First-principles data

Crystal & Space group & System & expt. & Functional & Remark & Volume [Å³/atom] \\
\hline
RbLiSe & F$\bar{4}$3m, cubic & - & - & r2SCAN & - & 33.3 \\
Hf$_{3}$CN$_{2}$ & P$\bar{3}$m1, trigonal & - & - & MACE-MPA-0 (machine-learned potential) & - & 11.9 \\
L12 TiPt$_{3}$ & Pm$\bar{3}$m, cubic & under biaxial strain of +2.4% in the (001) plane & unstrained TiPt3 (Pm-3m): volume = 14.80 Å³/atom (diffraction) & AM05 & - & 15.0 \\
Mg$_{3}$B$_{2}$MnO$_{8}$ & Pmc2$_{1}$, orthorhombic & - & - & PBE+U & - & 9.7 \\
HfWC2 & P3m1 & - & - & PBE & - & 14.1 \\
rock-salt YSe & - & under biaxial strain of -3% in the (001) plane & unstrained YSe (Fm-3m): volume = 23.19 Å³/atom (diffraction) & PBE & - & 22.8 \\
MoP & P$\bar{6}$m2, hexagonal & - & volume = 14.35 Å³/atom (diffraction) & PET-OMat-S (machine-learned potential) & - & 14.5 \\
Heusler Rh$_{2}$CuSn & Fm$\bar{3}$m, cubic & - & volume = 14.51 Å³/atom (diffraction) & LDA & - & 14.1 \\
ordered Ba$_{0.5}$Sr$_{0.5}$TiO$_{3}$ & Cm, monoclinic & under biaxial strain of +1.6% in the (010) plane & - & PBEsol & - & 12.6 \\
AgCu$_{2}$Sn & Pmn2$_{1}$, orthorhombic & under biaxial strain of +0.5% in the (001) plane & - & PET-OMAD-S (machine-learned potential) & - & 15.4 \\
Mg$_{3}$AsH$_{3}$ & Pm$\bar{3}$m, cubic & - & - & PET-OMat-S (machine-learned potential) & - & 17.2 \\
V4MoN5 & R-3m & - & - & GFN1-xTB (tight binding) & doubtful: it relaxed to a cell whose proportions differ from the given one's by over 8% & 8.2 \\
Al$_{2}$PBr & Cm, monoclinic & - & - & PBE+D3(BJ) & - & 25.9 \\
ferroelectric LiNbO$_{3}$ & R3c, rhombohedral & under biaxial strain of -1.2% in the (11$\bar{2}$0) plane & unstrained LiNbO3 (R3c): volume = 10.63 Å³/atom (293 K, diffraction) & PBE & - & 10.7 \\
LiRuZn$_{2}$ & Fm$\bar{3}$m, cubic & - & - & PBE & - & 13.6 \\
ordered Cd$_{0.2}$Zn$_{0.8}$O & R3m, rhombohedral & - & - & MACE-MPA-0 (machine-learned potential) & - & 13.2 \\
TaSSe & P63mc & - & - & PBE+D3(BJ) & - & 20.2 \\
Cl$_{6}$K$_{5}$Rb & C2/m & - & - & MACE-MPA-0+D3(BJ) (machine-learned potential) & - & 31.7 \\
Hg2SeTe & R3m & at 1.5 GPa & - & MACE-MPA-0 (machine-learned potential) & - & 32.9 \\
SrCu$_{2}$O$_{2}$ & I4$_{1}$/amd, tetragonal & under biaxial strain of -1% in the (110) plane & - & r2SCAN & - & 14.6 \\
Cu7Al & R-3m & -2.4% biaxial strain in the (11-20) plane & - & PBEsol & - & 11.6 \\
PtPdGe$_{2}$ & Pmc2$_{1}$, orthorhombic & - & - & SevenNet-l3i5 (machine-learned potential) & - & 16.8 \\
TmV$_{2}$Fe$_{10}$ & Immm, orthorhombic & - & - & PBE & - & 12.8 \\
2H-CuScO$_{2}$ & P6$_{3}$/mmc, hexagonal & - & volume = 12.79 Å³/atom (300 K, diffraction) & rigid-ion Morse (force field) & - & 12.7 \\
Mo3 Re1 S4 Se4 & P3m1 & - & - & PBE+D3(BJ) & - & 18.2 \\
GeSi$_{5}$ & P3m1, trigonal & - & - & Tersoff (force field) & - & 20.4 \\
Li$_{4}$NH & I4$_{1}$/a, tetragonal & - & volume = 9.79 Å³/atom (293 K, diffraction) & MACE-MPA-0 (machine-learned potential) & - & 9.8 \\
Hf$_{2}$Ta$_{2}$Fe$_{2}$C & I$\bar{4}$m2, tetragonal & - & - & PBE & - & 14.9 \\
RuGe & Pm$\bar{3}$m, cubic & +2.4% uniaxial deformation along [001] & - & LDA & - & 13.4 \\
BaSrHfZrO6 & P2/m & at 2 GPa & - & PBE & - & 14.4 \\
B1 InN & - & - & InN (P63mc): volume = 15.39 Å³/atom (diffraction) & PBEsol & - & 12.6 \\
ordered Sr$_{0.5}$Ca$_{0.5}$Zn$_{2}$Bi$_{2}$ & P2/m, monoclinic & - & - & SevenNet-l3i5 (machine-learned potential) & - & 29.4 \\